DFT results

Formula, Space group, System, measured, Functional, Remark, Result
cubic distrontium silicide, -, -, -, r2SCAN+D3(BJ), -, polycrystalline Poisson's ratio ν (Hill average) 0.244; longitudinal sound velocity vl (polycrystalline) 4.388 km/s; transverse acoustic velocity vT in polycrystalline form 2.551 km/s; Debye temperature ΘD from the average sound velocity 254.3 K
CCrHf, No. 156, -, -, r²SCAN, doubtful: it includes the strain energy of another functional's geometry, formation energy per atom -0.27 eV per atom
Co4MnP4W3, No. 6, -, -, MACE-MPA-0 (machine-learned potential), -, cell volume per atom 11.8 Å³/atom
AlCsO4Si, No. 33, -, volume = 16.22 Å³/atom (diffraction), MACE-MPA-0 (machine-learned potential), -, cell volume per atom 17.1 Å³/atom
tetragonal perovskite strontium stannate, -, -, SrSnO3 (Pnma): band gap = 3.93 eV, PBE0@PBE, -, calculated band gap Eg 4.21 eV
BiInS2, No. 187, at a pressure of 1.5 GPa, -, GGA-PBEsol, doubtful, mean density of states in a window of roughly ±0.2 eV centred on EF 0.238 states/eV per atom
Ag4AsF, R-3m, -, -, PET-MAD-S 1.6 (machine-learned potential), -, formation energy per atom -0.27 eV per atom
Ba2SrHf3O9, P4/mmm, -, -, GGA-PBE, -, average electron effective mass 0.48 m_0
MgO2Sn, No. 99, -, -, HSE06@PBE, -, calculated band gap Eg 2.26 eV
CaSb2O6, P-31m, on the lattice of PbSb2O6, -, HSE06@PBE, -, calculated Eg (direct) 4.397 eV
cubic BaTiO3, Pm-3m, -, "band gap = 3.41 eV (thermal gap from high-temperature equilibrium conductivity (above 600 C), conductivity minimum vs PO2)", GW (G0W0 from LDA), -, calculated band gap Eg 3.00 eV
AlN6Sc5, No. 157, -, -, SevenNet-l3i5 (machine-learned potential), -, polycrystalline shear modulus in the Voigt-Reuss-Hill approximation 57.58 GPa; VRH-averaged elastic modulus E 152.1 GPa; elastic stiffness coefficient c11 197.8 GPa; elastic stiffness coefficient c12 145.3 GPa; elastic stiffness coefficient c13 97.07 GPa; elastic stiffness coefficient c33 204.1 GPa
CNTi2, No. 164, uniaxial strain ε = +1.5% along [0001], -, GGA-PBE, -, ⟨ε⊥⟩ -0.250 %
SnPb2SiGe4, Amm2, -0.75% biaxial strain in the (010) plane, -, r²SCAN, "doubtful: the average over energy may be far from the value at the Fermi level itself, and can even change the other way", mean density of states in a window of roughly ±0.2 eV centred on EF 0.066 states/eV per atom
MoS2Se2W, No. 187, "+3% biaxial strain in (0001), no Poisson relaxation", -, PBE+D3(BJ), -, mean nearest-neighbor separation 2.491 Å; minimum first-shell distance around W 2.543 Å; first-shell W bond distance (max.) 2.543 Å
AlIn5N6, P-6m2, -, -, PET-OMat-S+D3(BJ) (machine-learned potential), -, formation energy per atom 0.34 eV per atom
Nb2Ru2TaW, No. 99, ε_biax = +1.5% in the (110) plane, -, r²SCAN, -, cell volume per atom 16.4 Å³/atom
calcium titanate, No. 99, fixed PbTiO3 cell, -, GGA-PBE, -, mean nearest-neighbor separation 1.973 Å; mean distance between the calcium site and the 4 closest atoms 2.355 Å
MgScS2I, I-4m2, +1.5% biaxial strain in the (001) plane, -, GGA-PBEsol, -, calculated band gap Eg 1.99 eV
AlNi6Ru, No. 123, uniaxial strain ε = -0.8% along [110], -, GGA-PBE, -, ⟨ε⊥⟩ 0.314 %
ReS4V, -, "two-dimensional crystal, fixed WReS4 cell", -, LDA (VWN), -, calculated band gap Eg 0.84 eV
CuPt-ordered InGaP2, R3m, -, -, CHGNet 0.3.0 (machine-learned potential), -, cell volume per atom 23.1 Å³/atom
Al3CaMnPt6, No. 194, -, -, GGA-PBE, -, cell volume per atom 16.4 Å³/atom
AlLuNbTi, No. 25, fixed LuHfNbAl cell, -, GGA-PBEsol, -, mean density of states in a window of roughly ±0.2 eV centred on EF 1.380 states/eV per atom; average vF 2.113 10⁵ m/s
cubic strontium titanate, -, uniaxial strain ε = -0.5% along [001], -, AM05, -, softest optical mode frequency at q = 0 (negative if unstable) -95.74 cm^-1
AlAs2B, No. 160, uniaxial strain ε = +2.4% along [1-100], -, PET-MAD-S 1.6 (machine-learned potential), -, "strain energy 4.676 meV per atom; uniaxial stress (+ tensile, − compressive) 3.372 GPa"
Co2NiPd, No. 166, "-3% biaxial strain in (0001), no Poisson relaxation", -, MACE-MPA-0 (machine-learned potential), -, strain energy 35.81 meV per atom; mean in-plane normal stress in the tension-positive convention -16.96 GPa
C2SiTi, No. 115, -, -, r2SCAN+rVV10, -, calculated band gap Eg 0.79 eV
normal spinel magnesium orthostannate, -, -, -, GGA-PBEsol, -, formation energy per atom -2.31 eV per atom
O8P2Pb3, No. 5, -, -, r²SCAN, -, calculated Eg (direct) 4.306 eV
Li2NbO6Ta, No. 148, ε_biax = +2.4% in the (0001) plane, -, MACE-MPA-0 (machine-learned potential), -, cell volume per atom 11.4 Å³/atom
SiSn, No. 187, -, -, GGA-PBEsol, -, elastic stiffness coefficient c44 25.79 GPa; polycrystalline Poisson's ratio ν (Hill average) 0.259; estimated Vickers hardness (empirical correlation) 5.388 GPa; longitudinal sound velocity vl (polycrystalline) 4.918 km/s; transverse acoustic velocity vT in polycrystalline form 2.804 km/s; Debye temperature ΘD from the average sound velocity 309.8 K